Simulation summary

compound  symmetry  case  theory  remark  result  observed
CaNaP  F4̄3m  -  r2SCAN  -  calculated bandgap 2.20 eV  -
La₇Ti₈Sb₈O₄₈Te  P1  -  HSE06  the magnetic order is undecided  total magnetic moment per atom 0.01 Bohr magnetons per atom  -
GaCdYGe  P3̄m1  -  r2SCAN  -  calculated bandgap 0.00 eV  -
BiAuCa₂  P2₁/m  elements: metals  r2SCAN  -  lowest antisite pair formation energy 1.44 eV  -
SrB2S4  R-3  (0001) surface  r2SCAN  -  semilocal ionization energy 7.29 eV; χ (semilocal DFT) 3.97 eV  -
2H-carborundum  -  -  r2SCAN  -  bulk modulus 228 GPa  SiC (β (3C), F-43m): bulk modulus 211 GPa (298 K, from elastic constants)
CdLa₃NaO₆  R3̄c  elements: metals  r2SCAN  -  lowest antisite pair formation energy 0.34 eV  -
MoW₃Ta₃LaS₁₄  Pm  non-spin-polarized  r2SCAN+rVV10  -  volume 21.0 Å³ per atom  -
TcSn₃La₁₂O₂₄  R3̄  -  r2SCAN  -  bulk modulus 118 GPa  -
HfTe  P-3m1  no spin  r2SCAN+rVV10  -  density 9.21 g/cm^3; cohesive energy Ec 4.92 eV atom⁻¹; electronic DOS g(EF) 0.878 per eV per atom  -
Pb₃Hg  Pm3̄m  (110) face  r2SCAN  -  work function φ 3.99 eV  -
Cu₂SiTe₂Se  Cc  -  r2SCAN+rVV10  -  formation energy per atom -0.14 eV atom⁻¹  -
ScLaS₃  Pnma  magnesium substituting for scandium (Mg_Sc)  r2SCAN, against HSE06's band edges  -  donor ionisation energy (EC − ED) 2.63 eV; acceptor transition level of the dopant relative to the valence-band maximum 0.16 eV; min(ET − EV, EC − ET) for the deepest defect level 0.16 eV  -
MoMgNa₄N₄  I222  -  r2SCAN  -  volume 14.7 Å³ per atom  -
Zn₃Ni₂U  Imm2  -  r2SCAN  -  G 40 GPa; E 109 GPa  -
AlBaGeN₃  Pmc2₁  -  DD-RSH-CAM  -  calculated Eg (DD-RSH-CAM) 3.89 eV  -
Li5AlTe4  Pmmn  -  HSE06  -  calculated bandgap 3.07 eV  -
Ca₂SrGeS₄  Cm  -  r2SCAN  -  volume 24.4 Å³ per atom  -
In₂Cu₂Tl₃Li₃S₁₀  C2  -  r2SCAN  -  total magnetic moment per atom 0.00 Bohr magnetons per atom  -
Pt₂Ni₃  P1̄  -  r2SCAN  -  density 14.77 g/cm^3; energy above the convex hull of competing phases 39 meV atom⁻¹; cohesive energy Ec 5.14 eV atom⁻¹; electronic DOS g(EF) 0.91 per eV per atom  -
ordered Ge₀.₈₇₅Si₀.₁₂₅  R3m  -  a fit to the RPA's screening (on r2SCAN's bands)  -  range-separation parameter of the model dielectric function 1.20 Å⁻¹  -
MgLi₂SiS₄  Pnma  -  HSE06  -  total magnetic moment per atom 0.00 Bohr magnetons per atom  -
Y₃CeN₄  Pm3̄m  -  r2SCAN  the magnetic order is undecided  largest local moment 0.45 Bohr magnetons; magnetic polarization J 0.00 T; magnitude of the spin polarization at the Fermi level 0.00 %; E(lowest non-FM order) − E(FM) -3 meV per magnetic atom  -
TiHf₅C₆  P3̄m1  (011̄4) face  r2SCAN  -  work function φ 4.19 eV  -
Be2GeSiN4  I-42m  -  r2SCAN  -  bulk modulus 233 GPa  -
Ga₄Hf₁₂Y₆N₉  C2/m  -  r2SCAN  -  total magnetic moment per atom 0.00 Bohr magnetons per atom  -
Bi₃In₂Ba₂  C2/m  -  r2SCAN+rVV10  -  total magnetic moment per atom 0.00 Bohr magnetons per atom  -
Al₁₆In₁₅TcSb₃₁Te  Cm  -  r2SCAN+rVV10  -  density 5.04 g/cm^3; cohesive energy Ec 3.23 eV atom⁻¹  -
tetragonal perovskite strontium tin oxide  -  -  HSE06  -  calculated bandgap 3.54 eV  SrSnO3 (Pnma): band gap 4.1 eV
Mg₃₂TeSe₂₅S₆  P6̄m2  -  PBEsol  -  bulk modulus 66 GPa  -
MgLa₂GeO₆  R3̄  -  r2SCAN  -  density 6.66 g/cm^3; energy above the convex hull of competing phases -26 meV atom⁻¹; cohesive energy Ec 6.15 eV atom⁻¹  -
La₄Si₃O₁₂  I4̄3d  -  r2SCAN  -  density 5.02 g/cm^3; energy above the convex hull of competing phases 37 meV atom⁻¹; cohesive energy Ec 6.84 eV atom⁻¹  La4Si3O12 (hexagonal, P63/m): density 5.3 g/cm³